First-principles data

tetragonal Fe7Al [I4/mmm], +3.6% biaxial strain in the (001) plane / PBEsol+DMFT / largest lasting moment of a d shell in the paramagnet: 2.163 μB / largest instantaneous moment of a d shell: 2.521 μB
As4Se5 [P21/m], on the lattice of As4S5 / evGW@r2SCAN / calculated smallest direct gap: 2.358 eV
YbPdAs [P-62m] / LAK (remark: doubtful: the pseudopotential, basis or grid may have caused an error) / density of states within about 0.2 eV of the Fermi level: 0.486 states/eV per atom
tetragonal Hf3Ga2 [P4/mbm] / DFT-LDA (remark: doubtful: it includes the strain energy of another functional's geometry) / energy of formation: -0.49 eV/atom
trigonal Pd2AuAgSn4 [P-3m1] / DFT-LDA / density of states within about 0.2 eV of the Fermi level: 0.378 states/eV per atom
NbS2, atomically thin sheet, +2% uniaxial strain in its plane, at right angles to a shortest lattice vector, other dimensions held / r²SCAN / work function: 5.42 eV
BaSr2PdO5 [Immm] / PET-MAD-S 1.6 (machine-learned potential) / volume: 15.3 Å³/atom
In4P3Bi [I-42m] / GGA-PBEsol / energy of formation: -0.09 eV/atom
Rh3PtCu4 [P2/m], at 8 GPa / r²SCAN / density of states within about 0.2 eV of the Fermi level: 0.789 states/eV per atom
orthorhombic MnNi5Ga6 [Immm], +1% biaxial strain in the (001) plane / r²SCAN (remark: not the ground state; doubtful: it relaxed to a cell whose proportions differ from the given one's by over 8%) / density of states within about 0.4 eV of the Fermi level: 0.462 states/eV per atom / spin polarisation near the Fermi level: -11.44 % / largest spin moment on one atom: 3.464 μB / energy relative to the unstrained cell: 1.676 meV/atom / mean in-plane stress, positive in tension: 2.034 GPa
Pd7Tl [Fm-3m] / GGA-PBEsol / density of states within about 0.2 eV of the Fermi level: 1.410 states/eV per atom / shear modulus (Hill average): 48.99 GPa / Young's modulus (Hill average): 135.0 GPa / elastic constant C11: 219.8 GPa / elastic constant C12: 165.7 GPa / elastic constant C44: 72.92 GPa
cubic Nb15Sn [Pm-3m] / r²SCAN / density of states within about 0.4 eV of the Fermi level: 1.101 states/eV per atom
monoclinic C4HP5 [P2_1/c] / DFT-LDA (remark: doubtful: it includes the strain energy of another functional's geometry) / energy of formation: 0.67 eV/atom
cubic Rb3FeH6 [Fm-3m] / LDA (VWN) / net moment: 0.10 μB/atom
thortveitite-type In2Si2O7 / r²SCAN / calculated smallest direct gap: 3.602 eV
orthorhombic Y4AsP2Sb [Imma], Imma order with 62% unlike pairs / r²SCAN / energy relative to the Cmmm order: 19.20 meV/atom
L12 TiPd3 [Pm-3m] / HISS / bulk modulus: 203 GPa
tetragonal Ag8Pb [I4/mmm] / PET-OMat-S (machine-learned potential) / bulk modulus: 75 GPa
cubic NpNi2 [Fd-3m] / GGA-PBEsol / density of states within about 0.2 eV of the Fermi level: 1.999 states/eV per atom / spin polarisation near the Fermi level: 65.20 % / largest spin moment on one atom: 3.333 μB
OsPd8 [I4/mmm] / HSE (remark: doubtful) / energy of formation: 0.04 eV/atom
monoclinic MnNi2Bi3S6 [C2/m] / HSE / density of states within about 0.4 eV of the Fermi level: 0.274 states/eV per atom / spin polarisation near the Fermi level: 54.39 % / largest spin moment on one atom: 3.550 μB
tetragonal TaPd2Au [I4/mmm] / HISS (remark: without LO-TO splitting) / top optical phonon: 204 cm-1
cubic antiperovskite Ba3SnO, +1.2% biaxial strain in the (110) plane / DFT-LDA / volume: 30.8 Å³/atom; vs expt.: unstrained Ba3SnO (Pm-3m): volume 32.34 Å³/atom (diffraction)
hexagonal NaGaPH [P6_3mc] / HSE06+BSE / median energy of the optical transitions: 4.378 eV